{"compound": "bismuth diselenide (BiSe2)", "space_group": "Pa-3, #205", "method": "GGA-PBE", "remark": "doubtful: it includes the strain energy of another functional's geometry", "formation energy per atom [eV per atom]": -0.13}
{"compound": "CaMg5SnGeO2", "space_group": "Amm2, #38", "method": "r2SCAN meta-GGA", "DOS within ~0.2 eV of EF [states/eV per atom]": 0.065}
{"compound": "Pb9Si2C5", "space_group": "Pm", "method": "vdW-DF-cx", "remark": "doubtful: it includes the strain energy of another functional's geometry", "formation energy per atom [eV per atom]": 0.79}
{"compound": "Re2W3S5Se5", "space_group": "Cm", "method": "PBE+D3(BJ)", "Re-site bond length averaged over the 6 nearest neighbours [Å]": 2.439}
{"compound": "W3MoGeSi7", "space_group": "Cm", "method": "GGA-PBEsol", "DOS within ~0.4 eV of EF [states/eV per atom]": 0.141}
{"compound": "moissanite-6H (carborundum)", "method": "PBE+D3(BJ)", "calculated smallest direct gap [eV]": 3.125, "observed": "SiC (cubic, F-43m): smallest direct gap = 6.0 eV (300 K)"}
{"compound": "α-trisilicon tetranitride", "space_group": "P31c, #159", "system": "(11-20)-plane biaxial strain: +2.4%", "method": "LAK", "calculated energy gap [eV]": 5.42, "observed": "unstrained Si3N4 (P31c): optical gap = 5.6 eV (powder, diffuse reflectance edge)"}
{"compound": "CsCl-type TmCd", "space_group": "Pm-3m", "method": "DFT-LDA", "DOS within ~0.2 eV of EF [states/eV per atom]": 5.290, "average electron speed at the Fermi level [10⁵ m/s]": 0.711, "spin polarization near EF [%]": -88.68, "maximum local spin moment [Bohr magnetons]": 1.226}
{"compound": "Bi2TiFeO6", "space_group": "Amm2, #38", "method": "rSCAN", "maximum local spin moment [Bohr magnetons]": 3.501}
{"compound": "MgCdSTe", "space_group": "P3m1", "method": "PET-OMAD-S (machine-learned potential)", "average volume per atom [Å³/atom]": 28.4}
{"compound": "RuCoNiAl6", "space_group": "P3m1, #156", "method": "GGA-PBEsol", "density [g/cm³]": 4.577, "⟨dNN⟩ [Å]": 2.434, "unit-cell edge length a [Å]": 4.021, "c lattice constant [Å]": 9.860, "average distance from the Al site to the atoms in its nearest-neighbour shell [Å]": 2.651}
{"compound": "cubic perovskite potassium trifluoronickelate", "space_group": "Pm-3m, #221", "system": "+1.5% (001) biaxial strain, out-of-plane dimension fixed", "method": "GGA-PBE", "remark": "not the ground state; without LO-TO splitting", "highest Γ-point phonon frequency [cm⁻¹]": 365, "observed": "unstrained KNiF3 (Pm-3m): highest zone-centre phonon = 447.5 cm⁻¹ (infrared reflectivity fit)"}
{"compound": "ZrNbO4", "space_group": "P21, #4", "method": "GGA-PBEsol", "density [g/cm³]": 6.163, "⟨dNN⟩ [Å]": 2.064, "unit-cell edge length a [Å]": 5.063, "lattice parameter b [Å]": 5.113, "c lattice constant [Å]": 5.275, "interaxial angle β in the conventional cell [degrees]": 101.7}
{"compound": "ordered SnCdSe0.5Te1.5", "space_group": "Pmm2, #25", "method": "GGA-PBEsol", "DOS within ~0.2 eV of EF [states/eV per atom]": 0.203}
{"compound": "LuYAl2O6", "space_group": "P4/mmm, #123", "method": "HSE06@PBE", "calculated smallest direct gap [eV]": 5.509}
{"compound": "SnSi4C3Ge2", "space_group": "R3m, #160", "method": "DFT-LDA", "remark": "doubtful: it includes the strain energy of another functional's geometry", "formation energy per atom [eV per atom]": 0.10}
{"compound": "KNaVF6", "space_group": "F-43m", "method": "PET-OMat-S (machine-learned potential)", "average volume per atom [Å³/atom]": 16.4}
{"compound": "Fe3CoPd4Ni4", "space_group": "Pmm2", "system": "-1.6% biaxial strain in the (001) plane", "method": "EAM (force field)", "strain energy [meV/atom]": 2.967, "avg. in-plane stress (+ = tension) [GPa]": -2.485}
{"compound": "MnVO2F4", "space_group": "P31", "method": "r2SCAN meta-GGA", "net magnetic moment μ [μB per atom]": 0.50}
{"compound": "Pt2GaSb", "space_group": "Pmn21", "method": "vdW-DF-cx", "DOS within ~0.2 eV of EF [states/eV per atom]": 0.255}
{"compound": "alpha-lithium aluminium oxide", "system": "(0001)-plane biaxial strain: -0.5%", "method": "GGA-PBEsol", "calculated smallest direct gap [eV]": 6.592}
{"compound": "ordered TiTa0.5Nb1.5N3", "space_group": "Cm, #8", "method": "GGA-PBE", "average volume per atom [Å³/atom]": 10.4}
{"compound": "lutetium(III) fluoride (LuF3)", "space_group": "P-3c1, #165", "method": "GGA-PBEsol", "average volume per atom [Å³/atom]": 10.5}
{"compound": "ferroelectric sodium nitrite", "method": "HSE06@PBE", "calculated energy gap [eV]": 4.40, "observed": "optical gap = 3.22 eV (77 K, optical absorption onset)"}